Calculated properties

DFT-PBE gives monoclinic CoGe a volume of 13 Å^3/atom. MACE-MPA-0 (machine-learned potential) gives ordered Mg$_{0.75}$Zn$_{0.25}$S (P$\bar{6}$m2) a volume of 21 Å^3/atom. rev-vdW-DF2 predicts that A15 Nb$_{3}$Au has a volume of 18 Å^3/atom. Experiment gives it a volume of 17.66 Å³/atom (diffraction). DFT-PBEsol gives NiP (Pbca) a volume of 12 Å^3/atom. In experiments on NiP (Pbca), the volume is 12.72 Å³/atom (diffraction).